Simulation summary

AM05+U run on LaCuO3 in R-3c, no. 167, -1.5% biaxial strain in the (10-10) plane, other dimensions held finished: density of states within about 0.2 eV of the Fermi energy = 0.290 states/eV per atom
HSE06 run on YLiAu4 in R3m, on the lattice of YPdAu4 finished: density of states within about 0.2 eV of the Fermi energy = 0.372 states/eV per atom
r2SCAN+SOC run on Ti2In in Cmcm, no. 63, -0.75% biaxial strain in the (001) plane finished: density of states within about 0.2 eV of the Fermi energy = 0.834 states/eV per atom, total energy per atom referenced to zero strain = 1.590 meV atom⁻¹, ⟨σ∥⟩ (tension positive) = -1.984 GPa
LAK run on Sc2ZnAg in Fm-3m, no. 225 finished: density of states within about 0.2 eV of the Fermi energy = 0.716 states/eV per atom, mean magnitude of the group velocity on the Fermi surface = 4.925 10⁵ m/s
HSE06 run on Zr2RhNiCu2Al2 in P-4m2, no. 115 finished: density of states within about 0.2 eV of the Fermi energy = 0.475 states/eV per atom
MS-B86bl run on ordered Ge0.25Si0.75 in Cc, no. 9, +3% uniaxial strain along [100] finished: density of states within about 0.2 eV of the Fermi energy = 0.043 states/eV per atom
PBEsol run on PdAgNiSn2 in P3m1, no. 156 finished: density of states within about 0.2 eV of the Fermi energy = 0.343 states/eV per atom, polycrystalline shear modulus in the Voigt-Reuss-Hill approximation = 35.30 GPa, E_Hill = 96.37 GPa, elastic modulus C11 = 165.4 GPa, elastic modulus C12 = 109.9 GPa, elastic modulus C13 = 82.66 GPa
r2SCAN+rVV10 run on NiAuSn in I4/mmm, no. 139, +1.5% uniaxial strain along [100], other dimensions held finished: density of states within about 0.2 eV of the Fermi energy = 0.644 states/eV per atom, total energy per atom referenced to zero strain = 2.032 meV atom⁻¹, uniaxial stress (+ tensile, − compressive) = 2.486 GPa
PBEsol run on NbRuNiAl in I-4m2, no. 119 finished: density of states within about 0.2 eV of the Fermi energy = 0.671 states/eV per atom, mean magnitude of the group velocity on the Fermi surface = 2.322 10⁵ m/s, polycrystalline shear modulus in the Voigt-Reuss-Hill approximation = 66.51 GPa, E_Hill = 181.0 GPa, elastic modulus C11 = 254.3 GPa, elastic modulus C12 = 190.7 GPa
PBEsol run on MgNiCuZn in F-43m, no. 216 finished: density of states within about 0.2 eV of the Fermi energy = 0.411 states/eV per atom, mean magnitude of the group velocity on the Fermi surface = 7.936 10⁵ m/s, polycrystalline shear modulus in the Voigt-Reuss-Hill approximation = 36.13 GPa, E_Hill = 98.22 GPa, elastic modulus C11 = 126.7 GPa, elastic modulus C12 = 111.0 GPa
r²SCAN run on Pd4S in P-421c, -1% uniaxial strain along [110] finished: density of states within about 0.2 eV of the Fermi energy = 0.497 states/eV per atom, total energy per atom referenced to zero strain = 0.566 meV atom⁻¹, uniaxial stress (+ tensile, − compressive) = -1.213 GPa
optB88-vdW run on Ag2CuAl3 in Cmmm finished: density of states within about 0.2 eV of the Fermi energy = 0.382 states/eV per atom
HISS run on Nb2CuSi2 in Immm, no. 71 finished: density of states within about 0.2 eV of the Fermi energy = 0.332 states/eV per atom
HLE17 run on ZrAu in Pmma, no. 51 finished: density of states within about 0.2 eV of the Fermi energy = 1.116 states/eV per atom, mean magnitude of the group velocity on the Fermi surface = 3.349 10⁵ m/s
HSE06 run on Nb3Ir in Pm-3n, no. 223, +0.5% biaxial strain in the (001) plane finished: density of states within about 0.2 eV of the Fermi energy = 0.395 states/eV per atom, total energy per atom referenced to zero strain = 1.381 meV atom⁻¹, ⟨σ∥⟩ (tension positive) = 2.625 GPa
HSE06 run on MgScCu2Ga2 in P-3m1, no. 164 finished: density of states within about 0.2 eV of the Fermi energy = 0.374 states/eV per atom
revTPSS run on Ru2NiAl3 in P-3m1, at 7.5 GPa finished: density of states within about 0.2 eV of the Fermi energy = 0.220 states/eV per atom
PBEsol+U+SOC run on Lu2PdAg in P4/mmm, no. 123 finished: density of states within about 0.2 eV of the Fermi energy = 0.635 states/eV per atom
LDA run on PrIrPt in Imma, no. 74, -1% uniaxial strain along [100] finished: density of states within about 0.2 eV of the Fermi energy = 3.284 states/eV per atom, near-EF spin polarization = 76.90 %, largest local magnetic moment (spin contribution) = 1.938 μB
PBEsol run on WC-type niobium(III) nitride finished: density of states within about 0.2 eV of the Fermi energy = 0.125 states/eV per atom, polarization-averaged intraband plasma energy = 1.653 eV, in-plane Drude plasma frequency = 1.764 eV, product of resistivity and electron mean free path, averaged over directions = 57.04 10⁻¹⁶ Ω m², in-plane ρ0 × λ (⊥ c) = 51.03 10⁻¹⁶ Ω m², c-axis resistivity scaling figure of merit (ρ0λ) = 74.64 10⁻¹⁶ Ω m²; vs measured: NbN (Fm-3m): plasma energy = 8.89 eV (film, Drude-Lorentz fit to a published dielectric function), plasma energy = 10.6 eV (film, ellipsometry)
rev-vdW-DF2 run on ZrTa2Nb3 in P4/mmm, no. 123 finished: density of states within about 0.2 eV of the Fermi energy = 1.548 states/eV per atom
r2SCAN+SOC run on ordered Ta0.25Nb0.75C in Pm-3m, no. 221 finished: density of states within about 0.2 eV of the Fermi energy = 0.348 states/eV per atom
LDA run on RuCu3 in Cmmm, no. 65 finished: density of states within about 0.2 eV of the Fermi energy = 0.388 states/eV per atom
r²SCAN run on Zr3VC2N2 in P-6m2, no. 187 finished: density of states within about 0.2 eV of the Fermi energy = 0.374 states/eV per atom